Simulation summary

Crystal	Symmetry	Case	lab value	Method	Remark	Result
ordered Ga0.5Al0.5BN2	Amm2	biaxially strained by -1.5% in the (001) plane	-	HSE06	-	volume 8.0 Å³ per atom
LuAlBr5Cl	P1	-	-	r2SCAN+D3(BJ)	-	highest zone-centre vibration of the computed cell 326.9 cm⁻¹; energy of mixing from LuAlCl6 and LuAlBr6 in the C2 structure 0.813 meV/atom
MgAuO2	C2/m	-	-	r²SCAN	-	hole mass (harmonic mean over directions) 0.553 m_e
Sc4Sb3Se	Pm-3m	-	-	optB86b-vdW	-	volume 23.9 Å³ per atom
Zr5In3	Cmmm	-	-	optPBE-vdW	-	volume 22.6 Å³ per atom
InAl3N3As	R3m	biaxially strained by -0.75% in the (0001) plane	-	r²SCAN	-	strain normal to the (0001) plane 0.483 %
La2N	P-3m1	-	-	r²SCAN	-	density 6.095 g/cm³; mean distance to the nearest neighbour 2.549 Å; lattice constant a 3.683 Å; lattice constant c 6.768 Å; mean distance from the La site to its 3 nearest neighbours 2.549 Å
C54 TiSi2	Fddd	+2.4% uniaxial strain along [100]	unstrained TiSi2 (Fddd): band gap 0 eV (a metal, no gap)	PBEsol	-	calculated band gap 0.00 eV
AgZn2Al	I-4m2	-	-	r2SCAN+SOC	-	formation energy 0.03 eV per atom
BaSrIn	F-43m	-	-	rSCAN	-	formation energy -0.33 eV per atom
Cd3Hg2S4Te	Imm2	-1.5% biaxial strain in the (100) plane	-	HSE06	-	calculated band gap 0.79 eV
LaPbSbO6	P312	at a pressure of 15 GPa	-	r²SCAN	-	change in volume -9.710 %
Nb2InB2	Cmmm	-	-	r²SCAN	-	density 7.745 g/cm³; mean distance to the nearest neighbour 2.236 Å; lattice constant a 3.008 Å; lattice constant b 14.47 Å; lattice constant c 3.175 Å; mean distance from the Nb site to its 6 nearest neighbours 2.377 Å
Hf3VC4	Pm-3m	-	-	r²SCAN	-	density of states within about 0.2 eV of the Fermi level 0.298 states/eV per atom
Sr2Mn2OSe2F2	I4/mmm	-	-	r²SCAN	-	magnetic moment 0.00 μB per atom
SrMg5P4	P-3m1	-	-	SG4	-	bulk modulus 62 GPa
InAl2B2N5	Imm2	-	-	MACE-MPA-0+D3(BJ) (machine-learned potential)	without LO-TO splitting	highest zone-center phonon 886 cm⁻¹
Cu2ZnSnSe3S	Cm	-	Cu2ZnSn(S0.25Se0.75)4 (alloy, kesterite, I-4): optical gap 1.1 eV (film, solar cell absorber, S/(S+Se) ratio by EDS, external quantum efficiency)	r2SCAN0	-	calculated band gap 1.74 eV
ordered HfSSe0.5Te0.5	P3m1	-	-	HSE06	-	calculated band gap 0.00 eV
MgAg6Al	P-6m2	-	-	HISS	-	density of states within about 0.2 eV of the Fermi level 0.271 states/eV per atom
ordered Hf0.5Ti0.5IrZnGa	P-4m2	-	-	PBEsol	-	elastic constant C44 90.11 GPa; Poisson's ratio (Hill average) 0.395; longitudinal speed of sound in a polycrystal 4.334 km/s; transverse speed of sound in a polycrystal 1.806 km/s; elastic Debye temperature 247.5 K
LaAgSn	F-43m	-	-	r²SCAN	-	density 7.150 g/cm³; mean distance to the nearest neighbour 3.021 Å; lattice constant a 6.976 Å; mean distance from the Ag site to its 8 nearest neighbours 3.021 Å
lead scandium niobate	P4/mmm	-	-	HSE06	-	volume 13.3 Å³ per atom
ordered Sr0.5Ca0.5Ag2S2	C2/m	-	-	r²SCAN	-	hole mass (harmonic mean over directions) 0.495 m_e
ordered Ta0.25Nb0.75P	Cm	-	-	r²SCAN	-	lattice constant a 11.92 Å; lattice constant b 3.337 Å; lattice constant c 6.666 Å; density 7.613 g/cm³; mean distance to the nearest neighbour 2.536 Å; β of the conventional cell 106.2 °
SrHfF6	R-3m	-	SrHfF6 (P21/c): volume 15.94 Å³/atom (293 K, diffraction)	r2SCAN+D3(BJ)-ATM	-	volume 14.0 Å³ per atom
Au5Sn	R32	+1.5% uniaxial strain along [0001]	unstrained Au5Sn (R32): band gap 0 eV (a metal, no gap)	HSE06	-	calculated band gap 0.00 eV
CaMnCr4Se8	F-43m	-0.5% uniaxial strain parallel to [111]	-	PBEsol	without LO-TO splitting	highest zone-center phonon 288 cm⁻¹
Na3AlP2	Ibam	-	-	SCAN+rVV10	-	formation energy -0.65 eV per atom
Cs2CaCd2Se4	C2/m	biaxially strained by -2% in the (010) plane	-	r²SCAN	-	lowest optical phonon at the zone centre (negative if imaginary) 45.25 cm⁻¹; mean electronic relative permittivity 4.782; long-wavelength refractive index (mean over directions) 2.187
ordered Mg0.8Zn0.2S0.6Se0.4	R3m	biaxially strained by -1% in the (0001) plane	-	r²SCAN	-	strain normal to the (0001) plane 0.728 %
Sc2BiSe	R-3m	-	-	PBEsol+SOC	-	calculated band gap 0.00 eV